First-principles data

| formula | symmetry | case | theory | remark | result | measured |
|---|---|---|---|---|---|---|
| SnBiInTe4 | - | sheet | LDA | doubtful: the gap is so narrow that the bands may be inverted | reciprocal of the direction-averaged inverse hole effective mass 0.220 m0 | - |
| zinc-blende GaAs | F-43m | +3% shear strain between [110] and [001] | PBE+D3 | - | lowest zone-center optical phonon frequency (negative if imaginary) 259.0 cm-1 | - |
| Al2AsP | P-4m2 | -0.5% uniaxial strain along [110] | PBE+D3(BJ) | - | calculated band-gap energy 1.24 eV | - |
| vacancy-ordered double perovskite Cs2SnI6 | - | (110) in-plane biaxial strain of +1% | r²SCAN+D3(BJ)-ATM | - | ΔE vs. the undeformed cell 0.668 meV atom⁻¹; average in-plane normal stress (+ tensile, − compressive) 0.238 GPa | - |
| Th2N2Te | I4/mmm | - | r2SCAN | - | reciprocal of the direction-averaged inverse hole effective mass 0.380 m0 | - |
| In5GaN6 | Pmm2 | (001) in-plane biaxial strain of +3% | MACE-MPA-0 (machine-learned potential) | - | ΔE vs. the undeformed cell 10.71 meV atom⁻¹; average in-plane normal stress (+ tensile, − compressive) 3.633 GPa | - |
| 2H-CuGaO2 | - | (0001) in-plane biaxial strain of -1% | HSE06+D3(BJ)-ATM | - | calculated band-gap energy 2.22 eV | unstrained CuGaO2 (delafossite): optical gap 3.6 eV (direct absorption edge) |
| MgO | F-43m | - | PBE0 | - | calculated Eg^dir 5.792 eV | MgO (rock-salt, Fm-3m): band gap 8.0 eV (approximate value) |
| CoO | P42/mmc | - | SevenNet-0 (machine-learned potential) | without LO-TO splitting | maximum zone-center phonon frequency (no LO-TO splitting) 254 cm-1 | CoO (Fm-3m): highest zone-centre phonon 336 cm⁻¹ (at room temperature, by infrared reflectivity, on a single crystal) |
| Ti2O3 | R-3m | P = 1.5 GPa | PBE | without LO-TO splitting | maximum zone-center phonon frequency (no LO-TO splitting) 881 cm-1 | Ti2O3 (R-3c) at ambient pressure: highest zone-centre phonon 567 cm⁻¹ (298 K, Eg mode, Raman) |
| PbSiGe2 | Pmm2 | [100] axis strained uniaxially by +3% | PBE | - | calculated band-gap energy 0.00 eV | - |
| NbMoIrAg | Pmm2 | - | LDA | doubtful | mean Fermi velocity ⟨vF⟩ 3.740 10⁵ m/s | - |
| Sr2HfTiO6 | P4mm | - | PBE+rVV10L | - | ΔEf -3.32 eV atom⁻¹ | - |
| Sb2S3 | - | sheet, +2% uniaxial strain in its plane, at right angles to a shortest lattice vector, other dimensions held | MACE-MPA-0 (machine-learned potential) | - | ΔE vs. the undeformed cell 0.659 meV atom⁻¹; uniaxial membrane stress (negative in compression) 0.244 N/m | - |
| thiospinel Co3S4 | - | (001) in-plane biaxial strain of +1% | PBE | - | average volume per atom 14.4 A^3/atom | unstrained Co3S4 (Fd-3m): volume 14.84 Å³/atom (diffraction) |
| Ag2HgBi | F-43m | - | PBEsol | - | lowest zone-center optical phonon frequency (negative if imaginary) 50.51 cm-1 | - |
| HfWTi2O8 | Pm | - | SevenNet-0 (machine-learned potential) | - | average volume per atom 11.6 A^3/atom | - |
| CaIn2P2 | P63/mmc | - | PET-MAD-S 1.6 (machine-learned potential) | without LO-TO splitting | maximum zone-center phonon frequency (no LO-TO splitting) 287 cm-1 | - |
| MoVS4 | - | sheet | WC | - | electronic DOS in a window of about ±0.2 eV centered on the Fermi energy 0.529 states/eV per atom | - |
| rhombohedral CsPbF3 | - | - | PBEsol | - | lattice parameter a 6.833 Å; density 6.036 g/cm³ | a = 6.85, c = 16.12 Å (neutron powder diffraction); CsPbF3 (Pm-3m): density 6 g/cm³ |
| ordered Sc0.5Al0.5N | R-3m | - | SevenNet-0+D3(BJ) (machine-learned potential) | - | lowest zone-center optical phonon frequency (negative if imaginary) 199.9 cm-1 | - |
| InGa4AlSb6 | Cm | +3% biaxial strain in the (001) plane | r2SCAN | - | d_max from Sb to its first coordination shell 2.863 Å; strain perpendicular to the (001) plane -2.148 % | - |
| NbSeTe | P3m1 | - | PBE+D3(BJ) | - | average volume per atom 22.8 A^3/atom | - |
| TiVCd | I4mm | - | LDA | - | electronic DOS in a window of about ±0.2 eV centered on the Fermi energy 1.035 states/eV per atom; mean Fermi velocity ⟨vF⟩ 2.499 10⁵ m/s | - |
| antifluorite Mg2Ge | - | - | TPSS | - | lowest zone-center optical phonon frequency (negative if imaginary) 208.5 cm-1 | - |
| Sb2Se2Te | R-3m | - | PBE+D3(BJ) | - | average volume per atom 27.9 A^3/atom | Sb2Se2Te (R3m): volume 28.79 Å³/atom (diffraction) |
| Fe3Ni2Co3Ga2 | P4mm | - | MACE-MPA-0 (machine-learned potential) | - | average volume per atom 11.9 A^3/atom | - |
| ReO3-type WO3 | - | [110] axis strained uniaxially by -1.5% | PBEsol | - | average volume per atom 13.7 A^3/atom | unstrained WO3 (P21/c): volume 13.24 Å³/atom (diffraction) |
| NiCu2Zn | P4/mmm | [001] axis strained uniaxially by +1.5% | PBE | - | lattice parameter a 3.582 Å; unit cell dimension c 3.762 Å; density 8.639 g/cm³; average nearest-neighbor distance ⟨dNN⟩ 2.533 Å; smallest first-neighbour distance of nickel 2.533 Å; d_max from Ni to its first coordination shell 2.597 Å | unstrained NiCu2Zn (P4/mmm): a = 3.635, c = 3.635 Å (diffraction) |
| Zn2Cd3Sn3O8 | P4mm | P = 4 GPa | PBE+D3(BJ) | - | electronic DOS in a window of about ±0.4 eV centered on the Fermi energy 0.211 states/eV per atom | - |
| ordered NiGe0.25Si0.75 | R3 | (0001) in-plane biaxial strain of +1% | PBE | - | electronic DOS in a window of about ±0.2 eV centered on the Fermi energy 0.364 states/eV per atom; ΔE vs. the undeformed cell 1.739 meV atom⁻¹; average in-plane normal stress (+ tensile, − compressive) 2.237 GPa | - |
| VSnS3Se | P3m1 | - | r²SCAN+rVV10 | doubtful: it includes the strain energy of another functional's geometry | ΔEf -0.69 eV atom⁻¹ | - |